Simulation summary

Within B3PW91, CdZn3Se4 (I-42m) is found to have a calculated band gap of 2.28 eV. In the lab, CdZn3Se4 (alloy, F-43m) shows a band gap of 2.46 eV (film, 15 K, photoluminescence). Within OFR2, Cd3Mg2STe4 (Cm) (remark: doubtful: it includes the strain energy of another functional's geometry) is found to have a formation energy of -0.71 eV/atom. Within r2SCAN, CoPd3 (Pmmn) is found to have a net magnetic moment of 0.76 μB/atom. Measurements on CoPd3 (phase not stated) find a saturation moment per atom of 0.85 μB (extrapolated to 0 K and infinite field, magnetic induction). Within MACE-MPA-0+D3(BJ) (machine-learned potential), C12H4N4S3 (Pna21) (at 4.5 GPa) is found to have a volume of 10.6 Å³/atom. When C12H4N4S3 (Pna21) at ambient pressure is measured, the volume is 12.41 Å³/atom (173 K, diffraction).